Q: What does PBEsol give for an isolated sheet of Mo3WSe2Te6?
A: The nearest-neighbor distance averaged over all atoms is 2.662 Å, the z_max − z_min of the atomic positions is 4.136 Å, the a is 6.754 Å, the lattice constant b is 12.22 Å, the mean separation ⟨d⟩ between tungsten and its 8 closest neighbors is 2.744 Å and the mean separation ⟨d⟩ between molybdenum and its 8 closest neighbors is 2.725 Å.

Task: estimate the SevenNet-l3i5 (machine-learned potential) result for tetragonal Li4MnVCo2P4 (I-42m).
Answer: isotropic shear modulus μ (Hill approximation) 40.77 GPa, Young's modulus (Voigt–Reuss–Hill average) 103.3 GPa, highest Γ-point phonon frequency of the simulation cell 402.1 cm⁻¹, excess enthalpy over a mechanical mixture of P-4m2 Li2MnCoP2 and P-4m2 Li2VCoP2 -2.173 meV atom⁻¹, Poisson's ratio (Voigt–Reuss–Hill average) 0.267 and speed of sound (longitudinal, polycrystalline) 5.836 km/s

Task: estimate the PET-OMAD-S (machine-learned potential) result for monoclinic Hg2P3Cl (C2/c).
Answer: enthalpy of formation -0.24 eV per atom

Task: estimate the PBE result for orthorhombic Sc2Ta2GaAs (F222).
Answer: cell volume per atom 18.3 Å³/atom

Task: estimate the PBE result for monoclinic GaAl2As3 (C2/m).
Answer: density of states within about 0.4 eV of the Fermi energy 0.438 states/eV per atom

Task: estimate the PBEsol result for an isolated sheet of PdTa2S3Te3 (remark: doubtful).
Answer: work function Φ 5.07 eV

Experimentally, SrSb2O6 (P-31m) has a volume of 14.35 Å³/atom (294 K, diffraction).
Task: estimate the WC result for PbSb2O6-type strontium metaantimonate (P-31m).
Answer: cell volume per atom 14.8 Å³/atom

Q: What does PET-OMat-S (machine-learned potential) give for the (001) face of orthorhombic LaNiSi2 (Cmcm) (slab thickness = 6.1 Å)?
A: The surface energy σ is 1.28 J/m^2.

Q: What does MACE-MPA-0 (machine-learned potential) give for a neutral Ge-site vacancy (V_Ge) (site 2 of 7) in trigonal Ge7C (P3m1) (in the germanium-rich limit, using a cell of 32 atoms)?
A: The defect formation energy is 1.17 eV.

Task: estimate the vdW-DF-cx result for the (100) face of rutile chromium dioxide (slab thickness = 11.1 Å).
Answer: work function Φ 6.03 eV

Task: estimate the LDA result for the (010) face of monoclinic Ge2SiN4 (P2_1/m) (slab thickness = 6.1 Å) (remark: doubtful: it includes the strain energy of another functional's geometry).
Answer: surface energy σ 2.46 J/m^2

Q: What does PBE give for the (111) face of AuCu3-type LaBi3 (slab thickness = 11.6 Å)?
A: The work function Φ is 3.84 eV.

Task: estimate the r2SCAN result for rhombohedral ordered PdTe0.25Se1.75 (R3).
Answer: cell volume per atom 20.8 Å³/atom

Q: What does PBEsol give for the (11-20) face of hexagonal HfVN2 (P-6m2) (slab thickness = 7.4 Å)?
A: The density of states within about 0.2 eV of the Fermi energy is 0.675 states/eV per atom.

Q: What does HSE06@PBE give for monoclinic ordered W0.25Mo0.75S2 (Cm)?
A: The calculated electronic band gap is 1.41 eV.

Q: What does PBE give for the (11-20) face of rhombohedral ordered Mg0.5Zn0.5O (R-3m) (slab thickness = 7.5 Å) (remark: doubtful: it includes the strain energy of another functional's geometry)?
A: The surface energy σ is 2.01 J/m^2.

Q: What does PET-OMAD-S (machine-learned potential) give for the (100) face of tetragonal AgCuIn4 (I422) (slab thickness = 10.3 Å)?
A: The surface energy σ is 0.67 J/m^2.

Q: What does PBEsol give for the (11-20) face of hexagonal lutetium disilicide (slab thickness = 4.1 Å)?
A: The density of states within about 0.2 eV of the Fermi energy is 0.773 states/eV per atom.

Q: What does LDA give for the (100) surface of PbSi2Ge3 (I-4m2) (8.2 Å film)?
A: The work function Φ is 4.77 eV.

Q: What does r2SCAN give for a neutral Re-site vacancy (V_Re) (site 1 of 2) in MgZn2-type ZrRe2 (in the rhenium-rich limit, using a cell of 36 atoms)?
A: The defect formation energy is 3.01 eV.

Q: What does PBEsol give for the (0001) face of C40 tantalum digermanide (slab thickness = 6.7 Å)?
A: The density of states within about 0.2 eV of the Fermi energy is 0.677 states/eV per atom.

When Ge (Fd-3m) is measured, a = 5.66 Å (diamond) and the density is 5.36 g/cm³ (diamond cubic).
Task: estimate the PBE result for diamond-cubic Ge (Fd-3m).
Answer: a 5.761 Å, density 5.045 g cm⁻³, nearest-neighbor distance averaged over all atoms 2.495 Å and mean separation ⟨d⟩ between germanium and its 4 closest neighbors 2.495 Å

Q: What does PET-OMAD-S+D3(BJ) (machine-learned potential) give for an isolated sheet of hexagonal HfS2 (hafnium disulfide) (P6_3mc) (1 monolayer)?
A: The enthalpy of formation is -1.57 eV per atom.

Task: estimate the HSE06 result for cubic K2ReI6 (potassium hexaiodorhenate) (Fm-3m).
Answer: calculated electronic band gap 1.98 eV